Simulation summary

| Formula | Symmetry | Case | Method | Remark | Magnetic moment [μB per atom] | experiment |
|---|---|---|---|---|---|---|
| (110) Ni₃Fe₂Mn₅ surface | Cmmm | 9.3 Å thin film | r2SCAN | doubtful: this method may have relaxed the cell to another structure than the given one | 2.69 | - |
| (001) Y₃NdS₆ surface | P2₁/m | 10.6 Å thin film | optPBE-vdW | - | 0.30 | - |
| Co₂Ir₂Ru | - | (0001)-oriented film, approximately 10 Å thick, indexed in the unit cell of the ordered structure | HSE06 | - | 1.32 | - |
| Rh₈Ru | - | (100)-oriented film, approx. thickness: 8 Å, orientation: {110} (parent cubic basis), substitution: Ni for outermost Rh | PBEsol | - | 0.26 | - |
| Pt₈Fe | - | (100)-oriented film, approx. thickness: 8 Å, orientation: {110} (parent cubic basis), substitution: Pd for outermost Pt | HSE06 | - | 0.77 | - |
| (110) calcium iridate surface | Cmcm | 12.1 Å thin film | HSE06 | doubtful | 0.20 | - |
| cesium hexabromouranate(IV) | Fm3̄m | (111) facet, 19.1 Å thin film | PBEsol+SOC | - | 0.18 | - |
| ScVO3 | R-3 | (11-20) surface, 7.7 Å film | HISS | - | 0.40 | - |
| (110) Pd₃CoFe₂ surface | P4/mmm | 5.6 Å thin film | vdW-DF-C09 | - | 1.55 | - |
| CuNi₂Co₂ | P3̄m1 | - | PBEsol+SOC | - | 0.85 | - |
| Ni₂PdFe₂Mn | - | (110)-oriented film, with a thickness of about 7 Å | PBEsol | - | 1.86 | - |
| (100) Ni₃Pt₂Fe₂ surface | C2/m | 8.1 Å thin film | r2SCAN | - | 1.35 | - |
| (100) NiCu₂O₃ surface | Pmmn | 3.9 Å thin film | HSE06 | not the ground state | 0.67 | - |
| (100) PbFCl-type NdSF surface | - | 9.7 Å thin film | r2SCAN | - | 1.00 | - |
| Fe4CoPd2Ni | P4mm | (110) surface, 5.6 Å film | PBEsol | - | 1.84 | - |
| (100) AgPd₆Mn₂ surface | C2/m | 16.4 Å thin film | PBEsol | not the ground state | 1.05 | - |
| Ga₄Eu | I4/mmm | - | HISS | - | 1.40 | saturation moment per atom 1.38 μB (single crystal, in a saturating field, saturation magnetization) |
| VNa₃Br₆ | C2 | - | r2SCAN+D3(BJ) | - | 0.20 | - |
| Fe8Si | I4/mmm | (101) surface, 9.3 Å film | HISS | - | 2.56 | - |
| CuPtMn₂ | F222 | - | HISS | not the ground state | 2.30 | - |
| NpAsTe | P4/nmm | - | HSE06 | - | 1.15 | - |
| Ir₄FeIn₃O₁₄ | R3̄m | - | PBEsol | doubtful | 0.13 | - |
| Fe4Ni | R-3m | - | LDA | - | 2.18 | Fe0.8Ni0.2 (alloy): saturation moment per atom 2.22 μB |
| FeMn₂Ge | F4̄3m | - | HSE06 | - | 2.14 | - |